crystal & space group & system & measured & theory & remark & magnetization M [μ_B/atom] \\
\hline
CsErO2 & R-3m & on the lattice of CsScO2 & - & TASK & - & 0.75 \\
V2ReS4Se2 & P3m1 & on the lattice of Ta2ReS4Se2 & - & rVV10 & - & 0.22 \\
rhombohedral CrCu2Br6 & R3 & - & - & rev-vdW-DF2 & - & 0.23 \\
rhombohedral CrRu2TaN4 & R3m & - & - & DFT-HSE06 & - & 0.38 \\
hexagonal InCoLa3S7 & P63 & alternating spin-up and spin-down (0001) planes & - & DFT-PBEsol & - & 0.08 \\
tetragonal PdCo2Fe4Mn & P4/mmm & - & - & DFT-r2SCAN & - & 2.43 \\
cubic Ni7Si & Fm-3m & uniaxial [111] strain of -2.4% & - & DFT-r2SCAN & - & 0.43 \\
trigonal MnSe & P-3m1 & - & - & rev-vdW-DF2 & - & 0.00 \\
trigonal MnPdCoFe3 & P3m1 & - & - & DFT-HSE06 & - & 2.44 \\
tetragonal RhCs2F5 & P4/mmm & - & - & DFT-r2SCAN & - & 0.00 \\
SrCaNi4F12 & C2/m & - & - & B1WC & - & 0.44 \\
orthorhombic Co6Mn5Ge & Immm & uniaxial [001] strain of +2% & - & DFT-PBEsol & - & 1.75 \\
Cr2TeO6 & P42/mnm & spins ferromagnetic & - & MS2 & - & 0.67 \\
La2NiHfO6 & R-3 & - & - & DFT-HSE06 & not the ground state & 0.20 \\
tetragonal GaCdMn2 & P4/mmm & - & - & DFT-PBEsol & - & 1.40 \\
orthorhombic Ag5Co6Ta & Cmmm & - & - & vdW-DF2 & - & 0.60 \\
cubic Mn4N & Pm-3m & uniaxial [111] strain of -0.8% & unstrained Mn4N (Pm-3m): saturation moment per atom 0.2 μB & DFT (LDA) & - & 0.33 \\
tetragonal Pt6FeCr & P4/mmm & - & - & rMS-RPBEl & - & 0.92 \\
Sc6Ru4FeCo & P4/mmm & +3% uniaxial strain along [100] & - & optB88-vdW & - & 0.10 \\
tetragonal Rh2NpSi2 & I4/mmm & - & - & DFT-HSE06 & - & 0.87 \\
tetragonal Ni2CoTi & P4/mmm & ε_biax = +2% in the (001) plane & - & DFT-PBEsol & - & 0.18 \\
tetragonal In3AuNd & I4mm & - & - & DFT-r2SCAN & - & 0.72 \\
Na2MnTeO6 & R3 & spins alternating (0001) planes & - & TM & - & 0.00 \\
monoclinic Ni6PdMn2 & C2/m & - & - & MS1 & - & 1.35 \\
β1-UK2F6 & - & - & - & PBEsol+SOC & - & 0.18 \\
rhombohedral FeIn2BiO6 & R3 & - & - & DFT-HSE06 & not the ground state & 0.50 \\
tetragonal AlInCo2Ir2Hf2 & P-4m2 & - & - & MS0 & - & 0.25 \\
MnPt2Pd8 & C2/m & spins alternating (110) planes & - & DFT-r2SCAN & - & 0.00 \\
monoclinic CrGeF4 & C2/c & under 3 GPa pressure & - & DFT-HSE06 & - & 0.67 \\
hexagonal SnFe3 & P63/mmc & uniaxial [1-100] strain of +0.5% & unstrained SnFe3 (P63/mmc): saturation moment per atom 1.7 μB (single crystal, 2 K, SQUID magnetometry) & DFT-HSE06 & - & 2.10 \\
trigonal AgCuTiF8 & P3m1 & under 4 GPa pressure & - & BEEF-vdW & doubtful & 0.02 \\
orthorhombic Ni3FeMn4 & Pmmm & uniaxial strain ∥ [010]: +2%, transverse dimensions constant & - & DFT-PBEsol & - & 2.08 \\